Calculated properties

crystal & symmetry & functional & atomic volume [Å3/atom] & lab value \\
\hline
cubic OPb & Fm-3m, #225 & WC & 17.6 & OPb (P4/nmm): volume 19.64 Å³/atom (2 K, diffraction) \\
orthorhombic HgMgS3Zn & Imm2, #44 & PET-OMat-S (machine-learned potential) & 23.3 & - \\
monoclinic LiNaSe2Zn & C2/m, #12 & r²SCAN & 22.2 & - \\
HfTiPd2Ge4 & P4mm & r²SCAN & 16.4 & - \\
rhombohedral Ag2Al9CuTi3 & R3, #146 & r²SCAN & 17.5 & - \\
Ca2SF2 & P-3m1 & PBEsol & 16.9 & - \\
K2Cd2STe2 & C2/m & OFR2 & 32.2 & - \\
monoclinic CoFe2Ni2Pd & C2/m, #12 & PBEsol & 11.5 & - \\
orthorhombic MgZr3 & Pmmn, #59 & MS-B86bl & 22.8 & - \\
GaBP2 & P3m1 & r²SCAN & 15.8 & - \\
Mg2SeS & P4/mmm & PBEsol & 18.8 & - \\
monoclinic Mo4S10Ta & Cm, #8 & r2SCAN+D3(BJ) & 18.0 & - \\
SmScGe & I4/mmm & PBEsol & 24.0 & - \\
rhombohedral Mo3Nb & R-3m, #166 & PET-MAD-S 1.6 (machine-learned potential) & 16.2 & - \\
monoclinic Cd3MgS2Te4Zn2 & Cm, #8 & PET-OMat-S (machine-learned potential) & 30.0 & - \\
monoclinic CoMnNi2Pd2Pt6 & Pm, #6 & MACE-MPA-0 (machine-learned potential) & 14.5 & - \\